{"formula": "KNaHfF6", "sg": "P312", "xc": "SevenNet-0 (machine-learned potential)", "G_VRH [GPa]": 9.44, "Young's modulus E in the Hill approximation [GPa]": 24.66, "elastic stiffness c11 [GPa]": 44.50, "elastic stiffness c12 [GPa]": 24.28, "elastic stiffness c13 [GPa]": 14.55, "elastic stiffness c33 [GPa]": 19.48}
{"formula": "TaMoPt6", "sg": "P-6m2", "xc": "MS1", "formation energy from the elements [eV/atom]": -0.53}
{"formula": "3R-LaCuO2", "case": "+1% uniaxial strain along [11-20]", "xc": "HSE06+BSE", "remark": "doubtful", "E_b^exc of the direct-exciton ground state [eV]": 0.677, "lowest optically allowed excitonic transition energy [eV]": 3.216, "n_BSE(589 nm)": 2.296}
{"formula": "silver indium telluride", "sg": "#121", "case": "+1% biaxial strain in the (110) plane, other dimensions held", "xc": "PBEsol", "strain energy E_s [meV/atom]": 0.945, "average in-plane normal stress (+ tensile, − compressive) [GPa]": 0.446}
{"formula": "GaAl2N2P", "sg": "#156", "xc": "PBEsol", "remark": "doubtful", "unscreened plasma energy averaged over polarisation directions [eV]": 2.323, "intraband plasma frequency ω_p (E ∥ c) [eV]": 1.803, "c-axis resistivity–mean free path product [10⁻¹⁶ Ω m²]": 79.21}
{"formula": "TaPd2P2", "sg": "#164", "xc": "HSE06", "density of states N(E) averaged over approximately E_F ± 0.2 eV [states/eV per atom]": 0.319, "G_VRH [GPa]": 49.74, "Young's modulus E in the Hill approximation [GPa]": 136.6, "elastic stiffness c11 [GPa]": 253.5, "elastic stiffness c12 [GPa]": 132.8, "elastic stiffness c13 [GPa]": 155.9}
{"formula": "Nb3W2Mo", "sg": "#10", "xc": "HSE06", "average volume per atom [Å^3/atom]": 16.6}
{"formula": "Ta2Zr2MoP5", "sg": "P-6m2", "xc": "AM05", "formation energy from the elements [eV/atom]": -1.02}
{"formula": "LaCr2SiGeC", "sg": "#99", "xc": "MACE-MPA-0 (machine-learned potential)", "average volume per atom [Å^3/atom]": 15.1}
{"formula": "HfTiRuPtSb2", "sg": "#9", "case": "+2.4% uniaxial strain along [010]", "xc": "PBEsol", "strain energy E_s [meV/atom]": 6.065, "tension-positive uniaxial stress [GPa]": 4.129}
{"formula": "SrScAgSe3", "sg": "#63", "xc": "BLYP", "average volume per atom [Å^3/atom]": 25.8}
{"formula": "Ca3MgSe4", "sg": "#221", "xc": "PET-OMAD-S (machine-learned potential)", "G_VRH [GPa]": 34.28, "Young's modulus E in the Hill approximation [GPa]": 84.84, "highest Γ-point phonon frequency of the simulation cell [cm^-1]": 216.1, "mixing energy relative to MgSe and CaSe in the Fm-3m structure [meV/atom]": 36.26, "VRH Poisson's ratio": 0.237, "polycrystalline P-wave velocity [km s⁻¹]": 5.014}
{"formula": "La4Sc4SeS", "sg": "#12", "case": "on the lattice of La4Al4SeS", "xc": "PBEsol", "remark": "without LO-TO splitting", "highest Γ-point phonon frequency [cm^-1]": 355}
{"formula": "Cd2HgSSe2", "sg": "#1", "xc": "MACE-MPA-0 (machine-learned potential)", "formation energy from the elements [eV/atom]": -0.49}
{"formula": "TaIrGe", "sg": "F-43m", "xc": "SCAN+rVV10", "average electron effective mass [m₀]": 0.27}
{"formula": "TaVSi2P2", "sg": "#99", "xc": "vdW-DF3-opt1", "average volume per atom [Å^3/atom]": 14.1}
{"formula": "NaBiSTe", "sg": "#160", "xc": "r²SCAN", "average volume per atom [Å^3/atom]": 28.3}
{"formula": "CdAlF6", "sg": "#148", "xc": "PET-MAD-S 1.6 (machine-learned potential)", "formation energy from the elements [eV/atom]": -2.78}
{"formula": "La5LuBi2O6", "sg": "#8", "xc": "HSE06", "direction-averaged hole mass m_h (harmonic mean) [m₀]": 0.319, "mixing energy relative to La3BiO3 and Lu3BiO3 in the C2/m structure [meV/atom]": 41.06}
{"formula": "InGa4BSb6", "sg": "#156", "xc": "PBEsol", "average volume per atom [Å^3/atom]": 27.7}
{"formula": "BaCd2", "sg": "#227", "xc": "PBEsol", "lowest optical-branch frequency at the BZ center (negative for an imaginary mode) [cm^-1]": 66.87, "λ": 1.324, "electron mean free path at room temperature [nm]": 1.784}
{"formula": "Sc2TiAlC", "sg": "#123", "xc": "PBEsol", "formation energy from the elements [eV/atom]": -0.61}
{"formula": "AgCuO2", "sg": "#12", "xc": "MACE-MPA-0 (machine-learned potential)", "remark": "doubtful: it relaxed to a cell whose proportions differ from the given one's by over 8%", "total energy with respect to the Pmmm structure [meV/atom]": 16.12}
{"formula": "BaSr2MgTe4", "sg": "#65", "xc": "r²SCAN", "average volume per atom [Å^3/atom]": 36.1}
{"formula": "Mn3Si4", "sg": "I4/mmm", "xc": "PBEsol", "computed bandgap energy [eV]": 0.00}
{"formula": "Ba2IrO6", "sg": "#225", "xc": "r²SCAN", "average volume per atom [Å^3/atom]": 15.2}
{"formula": "In2GaAlSb3As", "sg": "#1", "case": "+2% biaxial strain in the (001) plane, other dimensions held", "xc": "r²SCAN", "average nearest-neighbor distance [Å]": 2.633, "minimum first-shell coordination distance d_min of Al [Å]": 2.515, "longest Al–neighbour distance in the first coordination sphere [Å]": 2.720}
{"formula": "Ag2Pb2BrCl5", "sg": "Cm", "xc": "PET-MAD-S 1.6 (machine-learned potential)", "G_VRH [GPa]": 2.78, "Young's modulus E in the Hill approximation [GPa]": 7.98, "highest Γ-point phonon frequency of the simulation cell [cm^-1]": 219.4, "mixing energy relative to AgPbBr3 and AgPbCl3 in the Pm structure [meV/atom]": -0.662, "VRH Poisson's ratio": 0.432, "polycrystalline P-wave velocity [km s⁻¹]": 2.294}
{"formula": "lithium peroxide", "sg": "#136", "case": "at 6 GPa", "xc": "r²SCAN", "average volume per atom [Å^3/atom]": 8.6, "observed": "LiO (P63/mmc) at ambient pressure: volume = 8.37 Å³/atom (diffraction)"}
{"formula": "MgHgGe2As4", "sg": "#82", "xc": "r²SCAN", "lattice parameter a [Å]": 5.963, "c [Å]": 11.24, "calculated density [g/cc]": 5.568, "average nearest-neighbor distance [Å]": 2.490, "minimum first-shell coordination distance d_min of As [Å]": 2.443, "longest As–neighbour distance in the first coordination sphere [Å]": 2.654}
{"formula": "ScGaCO", "sg": "#166", "xc": "HSE06", "computed E_g (direct) [eV]": 2.269}
{"formula": "La2CuSiAl6", "sg": "#99", "xc": "PBEsol", "average volume per atom [Å^3/atom]": 19.5}